Simulation summary

PBEsol run on ZnPt₂In [#25], same cell size and shape as MgPt₂In finished: calculated energy band gap = 0.00 eV
HSE06 run on Ca₃SbBr₃ [#221] finished: calculated energy band gap = 2.60 eV
mBJ run on YVO4 [I41/a], on the lattice of ScVO4 finished: calculated energy band gap = 3.56 eV; vs lab value: unstrained YVO4 (I41/amd): band gap = 3.5 eV
HSE06 run on monoclinic ZrO₂ finished: calculated energy band gap = 5.22 eV; vs lab value: band gap = 5.5 eV
SCAN+rVV10 run on Ag₂CuIn [#25] (remark: doubtful: it relaxed to a cell whose proportions differ from the given one's by over 8%) finished: calculated energy band gap = 0.00 eV
HSE06 run on TaRhAgCu [#216], same cell size and shape as TaRhCoCu finished: calculated energy band gap = 0.00 eV
HSE06 run on ZrRhNiCu [#47], uniaxially strained by +3% along [001] finished: calculated energy band gap = 0.00 eV
HSE06 run on chalcopyrite AgGaSe2 [I-42d] finished: calculated energy band gap = 1.42 eV; vs lab value: band gap = 1.8 eV
TASK run on Mg₂ZnO₃ [#71], under 2 GPa finished: calculated energy band gap = 4.83 eV
HSE06 run on H₂Ba₂SOI₂ [#8] finished: calculated energy band gap = 4.33 eV
rMGGAC run on AgBaOH [#129] finished: calculated energy band gap = 0.00 eV
HSE06 run on Mn₂CoZn [#99], +1.5% (100) biaxial strain finished: calculated energy band gap = 0.00 eV
HSE06 run on RuPt₃Ni₂ [#156] finished: calculated energy band gap = 0.00 eV
LDA run on CaOCl [C2/m] finished: calculated energy band gap = 2.70 eV
DD-r2SCANH run on MgGa2SiSb4 [I-42m] finished: calculated energy band gap = 0.85 eV
HISS run on La₅AgS₈ [#216] finished: calculated energy band gap = 3.46 eV